Computed values

We ran r2SCAN on Ni5Co4 in No. 139 and found that its modulus of rigidity is 91.4 GPa, its Young's modulus E is 241 GPa, its Poisson's ratio (μ) is 0.32, its crystal density is 9.22 g/cm3, its bulk modulus is 220 GPa and its Ranganathan–Ostoja-Starzewski anisotropy index is 2.5.
We ran r2SCAN on GaY2SbO7 in No. 74 and found that its modulus of rigidity is 104 GPa, its Young's modulus E is 265 GPa, its Poisson's ratio (μ) is 0.27, its crystal density is 6.04 g/cm3, its bulk modulus is 192 GPa and its Ranganathan–Ostoja-Starzewski anisotropy index is 0.05.
When Sr2Pt7AlP3 in I-4m2 is calculated with r2SCAN, the modulus of rigidity is 50.4 GPa, the Young's modulus E is 137 GPa, the Poisson's ratio (μ) is 0.36, the crystal density is 12.2 g/cm3, the bulk modulus is 157 GPa and the Ranganathan–Ostoja-Starzewski anisotropy index is 0.95.
When Pt4RhRu in No. 123 is calculated with r2SCAN, the modulus of rigidity is 112 GPa, the Young's modulus E is 295 GPa, the Poisson's ratio (μ) is 0.32, the crystal density is 18.4 g/cm3, the bulk modulus is 273 GPa and the Ranganathan–Ostoja-Starzewski anisotropy index is 0.14.
When La3Ge5 in Fdd2 is calculated with r2SCAN, the modulus of rigidity is 40.4 GPa, the Young's modulus E is 102 GPa, the Poisson's ratio (μ) is 0.26, the crystal density is 6.45 g/cm3, the bulk modulus is 69.2 GPa and the Ranganathan–Ostoja-Starzewski anisotropy index is 0.15.
When Nb2SnBa3O9 in No. 164 is calculated with r2SCAN, the modulus of rigidity is 45.3 GPa, the Young's modulus E is 119 GPa, the Poisson's ratio (μ) is 0.31, the crystal density is 6.16 g/cm3, the bulk modulus is 102 GPa and the Ranganathan–Ostoja-Starzewski anisotropy index is 0.31.
We ran r2SCAN+rVV10 on LaSiBi in No. 63 and found that its modulus of rigidity is 17.7 GPa, its Young's modulus E is 46.6 GPa, its Poisson's ratio (μ) is 0.31, its crystal density is 7.49 g/cm3, its bulk modulus is 40.9 GPa and its Ranganathan–Ostoja-Starzewski anisotropy index is 5.0.
When GaInZnSe3S in No. 1 is calculated with r2SCAN+rVV10, the modulus of rigidity is 23.3 GPa, the Young's modulus E is 59.2 GPa, the Poisson's ratio (μ) is 0.27, the crystal density is 4.99 g/cm3, the bulk modulus is 42.7 GPa and the Ranganathan–Ostoja-Starzewski anisotropy index is 1.1.
We ran r2SCAN on Zn3Pd2La in No. 191 and found that its modulus of rigidity is 33.5 GPa, its Young's modulus E is 90.9 GPa, its Poisson's ratio (μ) is 0.35, its crystal density is 8.39 g/cm3, its bulk modulus is 104 GPa and its Ranganathan–Ostoja-Starzewski anisotropy index is 0.15.
When La2CoGa2 in P-1 is calculated with r2SCAN, the modulus of rigidity is 25.1 GPa, the Young's modulus E is 65.0 GPa, the Poisson's ratio (μ) is 0.30, the crystal density is 6.68 g/cm3, the bulk modulus is 51.3 GPa and the Ranganathan–Ostoja-Starzewski anisotropy index is 0.82.
We ran r2SCAN on Pd2V in No. 71 and found that its modulus of rigidity is 77.6 GPa, its Young's modulus E is 203 GPa, its Poisson's ratio (μ) is 0.31, its crystal density is 10.1 g/cm3, its bulk modulus is 178 GPa and its Ranganathan–Ostoja-Starzewski anisotropy index is 1.1.
When Ba3Pb2B3O9Cl in No. 20 is calculated with r2SCAN, the modulus of rigidity is 24.3 GPa, the Young's modulus E is 63.5 GPa, the Poisson's ratio (μ) is 0.31, the crystal density is 5.74 g/cm3, the bulk modulus is 54.0 GPa and the Ranganathan–Ostoja-Starzewski anisotropy index is 0.31.
When AlRuW in No. 63 is calculated with r2SCAN, the modulus of rigidity is 135 GPa, the Young's modulus E is 342 GPa, the Poisson's ratio (μ) is 0.27, the crystal density is 12.1 g/cm3, the bulk modulus is 246 GPa and the Ranganathan–Ostoja-Starzewski anisotropy index is 0.10.
When BiAl5Sr5 in No. 187 is calculated with r2SCAN, the modulus of rigidity is 23.8 GPa, the Young's modulus E is 58.7 GPa, the Poisson's ratio (μ) is 0.24, the crystal density is 4.04 g/cm3, the bulk modulus is 37.0 GPa and the Ranganathan–Ostoja-Starzewski anisotropy index is 0.08.
We ran r2SCAN on Cr3Pd12Zn in P4/mmm and found that its modulus of rigidity is 55.2 GPa, its Young's modulus E is 149 GPa, its Poisson's ratio (μ) is 0.35, its crystal density is 10.6 g/cm3, its bulk modulus is 170 GPa and its Ranganathan–Ostoja-Starzewski anisotropy index is 1.3.
When Ga2NiCoY in No. 119 is calculated with r2SCAN, the modulus of rigidity is 44.3 GPa, the Young's modulus E is 117 GPa, the Poisson's ratio (μ) is 0.32, the crystal density is 7.09 g/cm3, the bulk modulus is 109 GPa and the Ranganathan–Ostoja-Starzewski anisotropy index is 0.18.
We ran r2SCAN on Rh3Ca2P3 in No. 59 and found that its modulus of rigidity is 69.7 GPa, its Young's modulus E is 178 GPa, its Poisson's ratio (μ) is 0.28, its crystal density is 5.98 g/cm3, its bulk modulus is 133 GPa and its Ranganathan–Ostoja-Starzewski anisotropy index is 0.17.
When Zr2HfY3N6 in No. 12 is calculated with r2SCAN, the modulus of rigidity is 158 GPa, the Young's modulus E is 382 GPa, the Poisson's ratio (μ) is 0.21, the crystal density is 7.54 g/cm3, the bulk modulus is 218 GPa and the Ranganathan–Ostoja-Starzewski anisotropy index is 0.04.
We ran r2SCAN on MoPr2B2O9 in No. 2 and found that its modulus of rigidity is 41.0 GPa, its Young's modulus E is 106 GPa, its Poisson's ratio (μ) is 0.30, its crystal density is 4.99 g/cm3, its bulk modulus is 84.2 GPa and its Ranganathan–Ostoja-Starzewski anisotropy index is 1.2.
We ran r2SCAN+rVV10 on β-CuI in No. 164 and found that its modulus of rigidity is 12.0 GPa, its Young's modulus E is 31.0 GPa, its Poisson's ratio (μ) is 0.29, its crystal density is 6.04 g/cm3, its bulk modulus is 23.3 GPa and its Ranganathan–Ostoja-Starzewski anisotropy index is 1.8. When CuI (F-43m) is measured, the bulk modulus is 36.6 GPa (powder, high-pressure neutron diffraction). When CuI (marshite, F-43m) is measured, the density is 5.68 g/cm³ (measured specific gravity).
When VPN3 in No. 38 is calculated with r2SCAN, the modulus of rigidity is 81.2 GPa, the Young's modulus E is 215 GPa, the Poisson's ratio (μ) is 0.32, the crystal density is 3.35 g/cm3, the bulk modulus is 197 GPa and the Ranganathan–Ostoja-Starzewski anisotropy index is 1.7.
When AgPd3Ba2Ge4 in No. 115 is calculated with r2SCAN, the modulus of rigidity is 29.2 GPa, the Young's modulus E is 78.0 GPa, the Poisson's ratio (μ) is 0.33, the crystal density is 7.66 g/cm3, the bulk modulus is 78.1 GPa and the Ranganathan–Ostoja-Starzewski anisotropy index is 0.83.
We ran r2SCAN+rVV10 on C8H8O6Zn in C2/c and found that its modulus of rigidity is 9.6 GPa, its Young's modulus E is 25.9 GPa, its Poisson's ratio (μ) is 0.35, its crystal density is 2.09 g/cm3, its bulk modulus is 28.1 GPa and its Ranganathan–Ostoja-Starzewski anisotropy index is 2.4.
When Ni2Mg2Sc3 in No. 65 is calculated with r2SCAN, the modulus of rigidity is 30.0 GPa, the Young's modulus E is 77.9 GPa, the Poisson's ratio (μ) is 0.30, the crystal density is 3.67 g/cm3, the bulk modulus is 63.5 GPa and the Ranganathan–Ostoja-Starzewski anisotropy index is 2.1.